First-principles data

Calculations on orthorhombic potassium tetrathioantimonate (-1% biaxial strain in the (001) plane) with DFT-LDA yield a hole mass (harmonic mean over directions) of 1.408 m_e.
Calculations on ordered GaSe$_{0.5}$S$_{0.5}$ (P6$_{3}$mc, hexagonal) (-1% uniaxial strain along [1-100]) with PBE+D3(BJ) yield a volume of 23 Å³ per atom.
With DFT (PBE), we obtain for Y$_{2}$InScO$_{6}$ (R3, rhombohedral) (remark: doubtful) a hole mass (harmonic mean over directions) of 2.992 m_e.
Calculations on TiZr$_{2}$Ba$_{3}$O$_{9}$ (P4/mmm, tetragonal) with r2SCAN meta-GGA yield a lattice constant a of 4.152 Å, a lattice constant c of 12.37 Å, a density of 6.123 g/cm³, a mean distance to the nearest neighbour of 2.210 Å, a shortest distance from Ba to its first shell of neighbours of 2.844 Å and a longest distance from Ba to its first shell of neighbours of 2.977 Å.
With DFT-LDA, we obtain for ordered Ge$_{0.5}$Si$_{0.5}$O$_{2}$ (C2, monoclinic) (+2.4% biaxial strain in the (001) plane, other dimensions held) a mean electron effective mass of 1.07 electron masses.
Measurements on PbTiO3 (P4mm) find a volume of 12.68 Å³/atom (298 K, diffraction). Calculations on cubic perovskite lead(II) titanate (started as Pm-3m) with LDA+U yield a volume of 12 Å³ per atom.
With PET-OMAD-S (machine-learned potential), we obtain for elpasolite AlLiNa$_{2}$H$_{6}$ (-1% uniaxial strain along [110]) a volume of 10 Å³ per atom.
With DFT (PBE), we obtain for Cu$_{3}$TeS$_{3}$Cl (R3m, rhombohedral) (+1% biaxial strain in the (11-20) plane, other dimensions held) a lowest optical phonon at the zone centre (negative if imaginary) of 53.76 cm⁻¹.
With PET-MAD-S 1.6 (machine-learned potential), we obtain for ordered Zr$_{0.5}$Ti$_{0.5}$Si$_{0.5}$Ge$_{0.5}$ (Pm, monoclinic) a lowest optical phonon at the zone centre (negative if imaginary) of 120.7 cm⁻¹.
Calculations on ordered CaTe$_{0.5}$Se$_{0.5}$ (P4/mmm, tetragonal) with MACE-MPA-0 (machine-learned potential) yield a volume of 30 Å³ per atom.
Calculations on In2Ga2AlSb5 (Imm2) (-1.5% biaxial strain in the (001) plane) with DFT (PBE) yield a longest distance from Al to its first shell of neighbours of 2.695 Å and a strain normal to the (001) plane of 1.402 %.
With rev-vdW-DF2, we obtain for GaB$_{3}$N$_{3}$P (Pmm2, orthorhombic) (at 8 GPa) a calculated smallest direct gap of 1.551 eV.
Calculations on CsCl-type MgLa (+1% biaxial strain in the (110) plane) with r2SCAN meta-GGA (remark: without LO-TO splitting) yield a highest zone-center phonon frequency of 199 cm⁻¹.
Measurements on unstrained CuCl (F-43m) find a band gap of 3.4 eV (0 K). Calculations on zinc-blende CuCl (F-43m) (+1% uniaxial strain along [001]) with DFT-LDA yield a calculated band gap of 0.5 eV.
Calculations on GeSi$_{2}$ (C2/m, monoclinic) (-1.5% biaxial strain in the (001) plane) with PET-MAD-S 1.6 (machine-learned potential) yield an energy relative to the unstrained cell of 4.883 meV/atom and a mean in-plane stress, positive in tension of -2.498 GPa.
Calculations on a two-dimensional crystal of ordered HfTe$_{1.5}$S$_{1.5}$ (+2% biaxial strain in its plane) with r2SCAN meta-GGA (remark: doubtful) yield an electron affinity of 4.5 eV.
Calculations on Si3As4 (P63/m) with DFT (PBE) yield a density of 3.573 g/cm³, a mean distance to the nearest neighbour of 2.411 Å, a lattice constant a of 10.20 Å, a lattice constant c of 3.958 Å and a mean distance from the As site to its 3 nearest neighbours of 2.420 Å.
Calculations on CuCoSb$_{6}$ (Pmn2$_{1}$, orthorhombic) with DFT-LDA yield a volume of 23 Å³ per atom.
Calculations on zinc blende cadmium(II) selenide (-1% biaxial strain in the (001) plane) with MACE-MPA-0 (machine-learned potential) yield an energy relative to the unstrained cell of 0.628 meV/atom and a mean in-plane stress, positive in tension of -0.334 GPa.
With DFT-LDA, we obtain for GaAu$_{6}$Sb (Pmm2, orthorhombic) a density of states within about 0.2 eV of the Fermi level of 0.323 states/eV per atom.
Calculations on löllingite-type ruthenium diarsenide (+2% biaxial strain in the (001) plane) with r2SCAN meta-GGA yield an energy relative to the unstrained cell of 16.82 meV/atom and a mean in-plane stress, positive in tension of 7.663 GPa.
In experiments on Ca (Fm-3m) at ambient pressure, the volume is 43.63 Å³/atom (299 K, diffraction). Calculations on fcc calcium metal (at 8 GPa) with vdW-DF-cx yield a volume of 31 Å³ per atom.
Calculations on manganous chloride (R$\bar{3}$m, rhombohedral) (on the lattice of CoCl2) with rVV10 yield a shear modulus (Hill average) of 17.09 GPa, a Young's modulus (Hill average) of 45.49 GPa, an elastic constant C11 of 86.13 GPa, an elastic constant C12 of 36.68 GPa, an elastic constant C13 of 27.09 GPa and an elastic constant C33 of 59.44 GPa.
With PET-OMat-S (machine-learned potential), we obtain for Pt$_{3}$CoGe$_{2}$Si$_{2}$ (Pm, monoclinic) a lowest optical phonon at the zone centre (negative if imaginary) of 61.72 cm⁻¹.